Calculated properties

B6O in R-3m
functional: B3LYP
second-order elastic constant C33: 478 GPa
second-order elastic constant C44: 193 GPa
second-order elastic constant C66: 250 GPa

brucite Mg(OH)2
functional: DFT-r2SCAN
second-order elastic constant C33: 63.8 GPa
second-order elastic constant C44: 27.6 GPa
second-order elastic constant C66: 61.4 GPa
lab value: C33 = 46.3 GPa (brucite, trigonal, single crystal, 300 K, Brillouin scattering), C44 = 21.7 GPa (brucite, trigonal, single crystal, 300 K, Brillouin scattering)

HfB2O5 in P2_1/c
functional: r2SCAN+D4
second-order elastic constant C33: 469 GPa
second-order elastic constant C44: 161 GPa
second-order elastic constant C66: 137 GPa

TmPO4 in I4_1/amd
functional: r2SCAN0
second-order elastic constant C33: 423 GPa
second-order elastic constant C44: 91.5 GPa
second-order elastic constant C66: 23.4 GPa
lab value: C44 = 67 GPa (zircon, earlier measurement), C66 = 16 GPa (zircon, earlier measurement)

B1 HfC
functional: LAK
second-order elastic constant C33: 532 GPa
second-order elastic constant C44: 190 GPa
second-order elastic constant C66: 190 GPa
lab value: C44 = 180 GPa

NaCl-type BaO
functional: HSE06+D3
second-order elastic constant C33: 148 GPa
second-order elastic constant C44: 35.5 GPa
second-order elastic constant C66: 35.5 GPa
lab value: C44 = 35.5 GPa (single crystal, 293 K, ultrasonic)

cubic NbC
functional: AM05
second-order elastic constant C33: 727 GPa
second-order elastic constant C44: 177 GPa
second-order elastic constant C66: 177 GPa
lab value: C44 = 150 GPa (rock salt, single crystal)

CsCl-type TiFe
functional: DFT-r2SCAN
second-order elastic constant C33: 426 GPa
second-order elastic constant C44: 93.1 GPa
second-order elastic constant C66: 93.1 GPa
lab value: C44 = 74.9 GPa (B2 (CsCl type), ultrasonic resonance and velocity)

orthorhombic CaSnO3
functional: revPBE+D3
second-order elastic constant C33: 235 GPa
second-order elastic constant C44: 71.8 GPa
second-order elastic constant C66: 89.5 GPa

V2GeC in P63/mmc
functional: optB88-vdW
second-order elastic constant C33: 274 GPa
second-order elastic constant C44: 145 GPa
second-order elastic constant C66: 80.1 GPa

zinc-blende AlP in F-43m
functional: MS2
second-order elastic constant C33: 140 GPa
second-order elastic constant C44: 68.1 GPa
second-order elastic constant C66: 68.1 GPa

cubic GaP
functional: DFT-PBE
second-order elastic constant C33: 125 GPa
second-order elastic constant C44: 64.6 GPa
second-order elastic constant C66: 64.6 GPa
lab value: C44 = 70.5 GPa (cubic, single crystal)

LaB6 in Pm-3m
functional: AM05
second-order elastic constant C33: 488 GPa
second-order elastic constant C44: 89.4 GPa
second-order elastic constant C66: 89.4 GPa
lab value: C44 = 84 GPa (single crystal, 200 K, ultrasonic)

γ-CuBr in F-43m
functional: revTPSS
second-order elastic constant C33: 54.9 GPa
second-order elastic constant C44: 14.5 GPa
second-order elastic constant C66: 14.5 GPa
lab value: C44 = 14.7 GPa

rock-salt NaCl
functional: AM05
second-order elastic constant C33: 45.9 GPa
second-order elastic constant C44: 11.9 GPa
second-order elastic constant C66: 11.9 GPa
lab value: C44 = 12.6 GPa (rock-salt, single crystal, 293 K), C66 = 12.8 GPa (single crystal)

scheelite-type BaMoO4 in I41/a
functional: PBE+U
second-order elastic constant C33: 76.8 GPa
second-order elastic constant C44: 24.9 GPa
second-order elastic constant C66: 28.2 GPa

Co2SiO4 in Pnma
functional: B3LYP
second-order elastic constant C33: 291 GPa
second-order elastic constant C44: 60.8 GPa
second-order elastic constant C66: 28.3 GPa

rhodochrosite (MnCO3) in R-3c
functional: r2SCAN+D3
remark: D3 may have made this false
second-order elastic constant C33: 128 GPa
second-order elastic constant C44: 44.2 GPa
second-order elastic constant C66: 63.5 GPa
lab value: C33 = 133 GPa (Brillouin scattering), C44 = 44.5 GPa (Brillouin scattering), C66 = 66 GPa (Brillouin scattering)

chalcopyrite ZnGeAs2
functional: revPBE+D3
second-order elastic constant C33: 104 GPa
second-order elastic constant C44: 53.1 GPa
second-order elastic constant C66: 52.1 GPa

xenotime-type LuPO4
functional: BLYP
second-order elastic constant C33: 350 GPa
second-order elastic constant C44: 74.0 GPa
second-order elastic constant C66: 24.2 GPa
lab value: C33 = 382 GPa (Brillouin scattering), C44 = 84.6 GPa (Brillouin scattering), C66 = 21.7 GPa (Brillouin scattering)

BaB6 in Pm-3m
functional: r2SCAN+D3
second-order elastic constant C33: 406 GPa
second-order elastic constant C44: 117 GPa
second-order elastic constant C66: 117 GPa

Mg48Si34O85(OH)62 in Pm
functional: DFT-PBE
second-order elastic constant C33: 182 GPa
second-order elastic constant C44: 63.2 GPa
second-order elastic constant C66: 15.9 GPa

Bi4Si3O12 in I-43d
functional: BLYP
second-order elastic constant C33: 108 GPa
second-order elastic constant C44: 44.5 GPa
second-order elastic constant C66: 44.5 GPa

1T-TiSe2
functional: HSE06+D3
second-order elastic constant C33: 57.9 GPa
second-order elastic constant C44: 26.5 GPa
second-order elastic constant C66: 51.4 GPa
lab value: C33 = 39 GPa, C44 = 14.3 GPa, C66 = 39 GPa (trigonal, single crystal, inelastic neutron scattering)